LDA gives CaHgO₂ [P6₃/mmc] a volume of 16 Å³/atom. LDA predicts that InPbTe [R3̄m] has a volume of 35 Å³/atom. rVV10 predicts that YIn₂SbTe₆ [Pm] has a volume of 34 Å³/atom. PBEsol predicts that BaSrInAsO6 [F-43m] has a volume of 13 Å³/atom. PET-OMAD-S+D3(BJ) (machine-learned potential) predicts that AgAuZnGeSe₄ [I4̄] has a volume of 23 Å³/atom. r²SCAN+D3(BJ)-ATM gives In₅P₂Bi₃ [I4̄m2] a volume of 33 Å³/atom. PBEsol gives TaAs [Immm] a volume of 17 Å³/atom. LDA gives SnSi7 [Amm2] a volume of 21 Å³/atom. r²SCAN gives Sc2Zr2Au [I4/mmm] a volume of 22 Å³/atom. HSE06 gives ordered LaCo₂Sb₁.₅As₀.₅ [Amm2] (remark: doubtful: it relaxed to a cell whose proportions differ from the given one's by over 8%) a volume of 21 Å³/atom. HSE06 gives delta-AuSn ((0001) biaxial strain, ε = -1.2%) a volume of 23 Å³/atom. In experiments on unstrained AuSn (P63/mmc), the volume is 22.35 Å³/atom (diffraction). PBEsol predicts that ordered Si₀.₅Ge₀.₂₅Sn₀.₂₅ [Fmm2] (+0.5% [001] uniaxial strain) has a volume of 25 Å³/atom. r²SCAN+SOC gives Ir2CuPtAl4 [C222] a volume of 14 Å³/atom. PBEsol gives CaCu [Cmcm] a volume of 23 Å³/atom. HSE06 predicts that Mo3W3Pt2 [C2] has a volume of 15 Å³/atom. optB88-vdW gives SrBi₂ZrO₆ [R3̄] a volume of 16 Å³/atom. rev-vdW-DF2 gives ZnInSn [P4/nmm] a volume of 25 Å³/atom. PET-OMat-S+D3(BJ) (machine-learned potential) predicts that delafossite AgInO₂ (-3% [112̄0] uniaxial strain) has a volume of 15 Å³/atom. When unstrained AgInO2 (R-3m) is measured, the volume is 14.63 Å³/atom (diffraction). HSE06 gives wurtzite ZnO a volume of 12 Å³/atom. As measured, it has a volume of 11.80 Å³/atom (diffraction). HSEsol predicts that Fe6AlGaSi4 [I4/mmm] (-1.5% uniaxial strain along [001]) has a volume of 10 Å³/atom. r²SCAN gives MnGaGe [P4/nmm] ((100) biaxial strain, ε = -3.6%) a volume of 15 Å³/atom. rigid-ion Morse (force field) gives CaZnO₂ [R3̄m] (remark: doubtful: it relaxed to a cell whose proportions differ from the given one's by over 8%) a volume of 17 Å³/atom. PBE0 gives CsCl-type KH [Pm-3m] (-2.4% biaxial strain in the (001) plane) a volume of 19 Å³/atom. In the lab, unstrained KH (Fm-3m) shows a volume of 23.15 Å³/atom (diffraction). r²SCAN+SOC gives ZrTiSi [Fmmm] a volume of 17 Å³/atom.